Calculated properties

When monoclinic Mn$_7$B$_8$ in Cm, No. 8 is calculated with PBE, the volume is 8.5 Å³ per atom.
We ran r²SCAN+rVV10 on hexagonal EuBeSiO$_4$ in P6$_3$, No. 173 and found that its volume is 11.8 Å³ per atom.
When tetragonal LiVN$_2$ in P4$_1$2$_1$2, No. 92 is calculated with r²SCAN, the volume is 11.5 Å³ per atom.
When hexagonal Zr$_5$MnSb$_3$ in P-62m, No. 189 is calculated with r²SCAN, the volume is 21.2 Å³ per atom.
When tetragonal KAgO in I4/mmm, No. 139 is calculated with PBE, the volume is 23.1 Å³ per atom. In the lab, KAgO (I4/mmm) shows a volume of 22.40 Å³/atom (diffraction).
We ran r²SCAN on double perovskite Ca2MnWO6 and found that its volume is 11.9 Å³ per atom.
We ran r²SCAN+rVV10 on monoclinic RbNi$_3$O$_6$ in C2/m, No. 12 and found that its volume is 13.6 Å³ per atom.
When cubic Na$_2$LiNiH$_6$ in Fm-3m, No. 225 is calculated with r²SCAN, the volume is 8.8 Å³ per atom.
When orthorhombic antimony sulfide is calculated with r²SCAN, the volume is 26.0 Å³ per atom. Experimentally, it has a volume of 24.33 Å³/atom (225 K, diffraction).
We ran r²SCAN+U on monoclinic NaMnF$_5$ in C2/m, No. 12 and found that its volume is 13.5 Å³ per atom.
When RbY2SbS5 in P3 is calculated with r²SCAN+rVV10, the volume is 26.4 Å³ per atom.
We ran PBE on hexagonal DyPdIn in P-62m, No. 189 and found that its volume is 22.1 Å³ per atom.
When monoclinic LiWBr$_5$ in C2/m, No. 12 is calculated with r²SCAN+rVV10, the volume is 25.9 Å³ per atom.
We ran r²SCAN on orthorhombic BaCu$_2$Fe$_2$S$_5$ in Imma, No. 74 and found that its volume is 21.2 Å³ per atom.
When trigonal Mn$_2$FeCl$_6$ in P-31m, No. 162 is calculated with r²SCAN+U, the volume is 23.8 Å³ per atom.
We ran HSE06+D3 on monoclinic Tl$_2$CdHfO$_4$ in P2/m, No. 10 and found that its volume is 15.5 Å³ per atom.
We ran r²SCAN+U on Li2NiAlO4 in P2/m and found that its volume is 8.2 Å³ per atom.
We ran r²SCAN on CaPt4Si3 in P4/mmm and found that its volume is 16.6 Å³ per atom.
When orthorhombic W$_3$MnB$_4$ in Pmm2, No. 25 is calculated with r²SCAN, the volume is 9.9 Å³ per atom.
We ran r²SCAN+rVV10 on cubic CsUSe$_3$ in Pm-3m, No. 221 and found that its volume is 32.4 Å³ per atom.
We ran r²SCAN on orthorhombic Fe$_6$Rh$_2$N in Cmmm, No. 65 and found that its volume is 12.0 Å³ per atom.
When monoclinic KCuMn$_2$O$_6$ in C2/m, No. 12 is calculated with r²SCAN+U, the volume is 13.7 Å³ per atom.
When triclinic RbFeF$_3$ in P-1, No. 2 is calculated with r²SCAN+U, the volume is 15.4 Å³ per atom.
When Ti3Pd in Pm-3n is calculated with r²SCAN, the volume is 16.1 Å³ per atom.